DFT results

SnZn2SeTe2 (Cm) by HSE06@PBE => theoretical band gap 0.60 eV
InAlP$_{2}$ (P3m1, #156) by GW (G0W0@PBE) => theoretical band gap 2.11 eV; vs measured: Al0.5In0.5P (alloy, F-43m): smallest direct gap = 2.69 eV (film, 5 K)
SnCd$_{3}$Se$_{2}$Te$_{2}$ (P4mm, #99), biaxially strained by +3% in the (001) plane, cell otherwise fixed by DFT-LDA => theoretical band gap 0.00 eV
1T-TiTe2 (P-3m1), -2.4% biaxial strain in the (0001) plane by r2SCAN+D3(BJ) => theoretical band gap 0.00 eV; vs measured: unstrained TiTe2 (P-3m1): band gap = 0 eV (metallic, no gap)
2H-WSSe, under +3% shear between [1-100] and [11-20] by HSE06@PBE => theoretical band gap 1.22 eV; vs measured: WSSe (P3m1): optical gap = 1.9 eV (film, 1 layer, 0 K, photoluminescence)
Sc$_{2}$Ge$_{2}$Te$_{5}$ (P-3m1, #164), under +2.25% shear between [1-100] and [0001] by rev-vdW-DF2 => theoretical band gap 0.62 eV
TlI, nanosheet, +3% in-plane biaxial strain by PBE0@PBE => theoretical band gap 4.28 eV
GeS (R3m) by HSE06+SOC => theoretical band gap 0.72 eV; vs measured: GeS (phase not stated): band gap = 1.65 eV (indirect, bulk)
PbSnSSe (P4/mmm, #123), uniaxial strain ε = +1% along [110] by DFT-LDA => theoretical band gap 0.00 eV
Zr$_{3}$Ti$_{4}$N$_{7}$ (Immm, #71), -2% equibiaxial strain in (100) by DFT (r2SCAN) => theoretical band gap 0.00 eV
Cd$_{4}$SSe$_{3}$ (P3m1, #156) by r2SCANh => theoretical band gap 1.69 eV
Zn$_{2}$SeTe (R3m, #160), uniaxial strain ε = -1% along [0001] by DFT (PBEsol) => theoretical band gap 0.54 eV; vs measured: unstrained ZnSe0.5Te0.5 (alloy, F-43m): band gap = 2.12 eV
Mg7SeTe6 (R-3m), +2.4% biaxial strain in the (0001) plane by DFT (PBE) => theoretical band gap 0.34 eV
Ba$_{2}$AlTaO$_{6}$ (Fm-3m, #225) by hybrid DFT (HSE06) => theoretical band gap 5.21 eV
Ba$_{3}$AlAs$_{3}$ (Cmce, #64), under +1.5% shear between [010] and [001] by HSE06@PBE => theoretical band gap 1.28 eV
Sb$_{2}$O$_{5}$ (P2$_{1}$/c, #14), +1.6% equibiaxial strain in (100) by SCAN => theoretical band gap 0.75 eV; vs measured: Sb2O5 (phase not stated): band gap = 3.0 eV (anodic passive film on the metal)
CdS (P6$_{3}$mc, #186) by RPBE => theoretical band gap 1.16 eV; vs measured: CdS (sphalerite, F-43m): band gap = 2.42 eV (298 K)
Li$_{2}$BiF$_{5}$ (I4/m, #87) by HSE06@PBE (remark: doubtful: the cell may not be fully relaxed) => theoretical band gap 5.30 eV
HfMoN$_{2}$ (P-6m2, #187), -1.2% equibiaxial strain in (11-20) by DFT (PBE) => theoretical band gap 0.00 eV
Co$_{2}$Cu (P-3m1, #164) by DFT (r2SCAN) => theoretical band gap 0.00 eV
MoSSe, nanosheet, uniaxial Δa/a$_{0}$ = +1.2%, with a the shortest lattice vector by GLLB-SC => theoretical band gap 2.06 eV
Cd$_{2}$Sn$_{2}$S$_{3}$Te (P3m1, #156) by hybrid DFT (HSE06) => theoretical band gap 0.00 eV
InGaN2 (Pmn21), -1% uniaxial strain along [010] by RPBE => theoretical band gap 0.51 eV; vs measured: In0.5Ga0.5N (alloy, wurtzite, P63mc): band gap = 1.75 eV (film, 295 K, optical absorption)
Li$_{2}$TaNbO$_{6}$ (P4/m, #83) by RPBE => theoretical band gap 2.06 eV
Mn$_{2}$AlB$_{2}$ MAB phase, ferromagnetic (001) planes stacked antiferromagnetically by DFT (PBE) => theoretical band gap 0.00 eV; vs measured: Mn2AlB2 (Cmmm): band gap = 0 eV (metallic, no gap)
BaSrTi$_{2}$O$_{6}$ (P4/mmm, #123), +2.4% equibiaxial strain in (100) by PBE0 => theoretical band gap 3.88 eV; vs measured: Ba0.5Sr0.5TiO3 (alloy, Pm-3m): optical gap = 3.05 eV (film, spin-coated at 5500 rpm on Si(100), annealed 850 C, reflectance Tauc plot)
AgCu2Br3 (Cmcm) by DFT (PBEsol) => theoretical band gap 0.84 eV
α-PbO (P4/nmm), -1.5% biaxial strain in the (001) plane, other dimensions held by MS2 => theoretical band gap 0.98 eV; vs measured: unstrained PbO (tetragonal alpha-PbO, P4/nmm): band gap = 1.9 eV (optical measurement)
ZrTiO$_{4}$ (Cm, #8), +2.4% equibiaxial strain in (010) by DFT (PBEsol) => theoretical band gap 2.96 eV; vs measured: unstrained ZrTiO4 (alloy, Pbcn): band gap = 3.65 eV (diffuse reflectance at room temperature)
Co$_{2}$PtPd (Pmmm, #47), ferromagnetic by DFT (r2SCAN) => theoretical band gap 0.00 eV
ZrFeH$_{2}$ (Cmcm, #63) by DFT (PBE) => theoretical band gap 0.00 eV
YbGePCl (R3m, #160), +1.6% equibiaxial strain in (0001) by rev-vdW-DF2 (remark: 4f levels left out) => theoretical band gap 1.07 eV